| formula | symmetry | case | measured | theory | result |
|---|---|---|---|---|---|
| rhombohedral ordered Hf$_{0.8}$Ti$_{0.2}$C | #166 | - | - | revPBE | D(E) averaged from about 0.2 eV below to about 0.2 eV above E$_F$ 0.146 states/eV per atom |
| tetragonal Cd4 O4 Sb1 Y1 | #123 | - | - | PBE | C$_{44}$ 29.42 GPa; VRH Poisson's ratio 0.345; longitudinal sound speed in the polycrystalline material 4.101 km s⁻¹; polycrystalline shear wave velocity 1.995 km s⁻¹; elastic-constant Debye temperature T$_D$ 252.5 K |
| monoclinic ordered PtGe$_{0.5}$Si$_{0.5}$ | #11 | under biaxial strain of -0.5% in the (001) plane | - | PBEsol | D(E) averaged from about 0.2 eV below to about 0.2 eV above E$_F$ 0.247 states/eV per atom; strain-induced change in total energy 0.762 meV/atom; mean in-plane normal stress in the tension-positive convention -1.314 GPa |
| tetragonal Fe2 Ni1 Pd1 | #123 | - | - | PBEsol | D(E) averaged from about 0.2 eV below to about 0.2 eV above E$_F$ 0.616 states/eV per atom; spin polarization near E$_F$ -47.68 %; largest atomic spin magnetic moment 2.745 μ_B |
| monoclinic Ag1 Li1 Na6 S4 | #12 | under biaxial strain of +1% in the (010) plane | - | PBEsol | unit-cell edge length a 14.18 angstrom; b 6.732 angstrom; lattice parameter c 6.445 angstrom; density 2.291 g/cm3; average nearest-neighbor distance 2.554 angstrom; shortest center-to-vertex distance in the Na coordination polyhedron 2.746 angstrom |
| tetragonal ordered Sc$_{0.5}$Ga$_{0.5}$N | #123 | under biaxial strain of +4.5% in the (001) plane | - | PBE | V/N 11 A^3/atom |
| NaCl-type SrSe | - | - | volume = 30.23 Å³/atom (diffraction) | LDA | V/N 29 A^3/atom |
| delta2-MoN | - | under biaxial strain of +1% in the (0001) plane | unstrained MoN (P63mc): volume = 10.01 Å³/atom (diffraction) | PBE+rVV10L | V/N 10 A^3/atom |
| monoclinic As1 B2 Sb1 | #6 | - | - | PBEsol | calculated bandgap 0.6 eV |
| monoclinic Cl1 Mn2 P1 | #8 | - | - | PBEsol | shortest center-to-vertex distance in the P coordination polyhedron 2.191 angstrom; maximum first-shell bond length around phosphorus 2.309 angstrom |
| tetragonal Al4 Cu1 Rh1 | #97 | +1% [110] uniaxial strain | - | rSCAN | D(E) averaged from about 0.2 eV below to about 0.2 eV above E$_F$ 0.371 states/eV per atom |
| tetragonal As2 Co1 Mn1 Sr1 | #119 | under biaxial strain of +1.6% in the (001) plane | - | r2SCAN | D(E) averaged from about 0.2 eV below to about 0.2 eV above E$_F$ 0.522 states/eV per atom |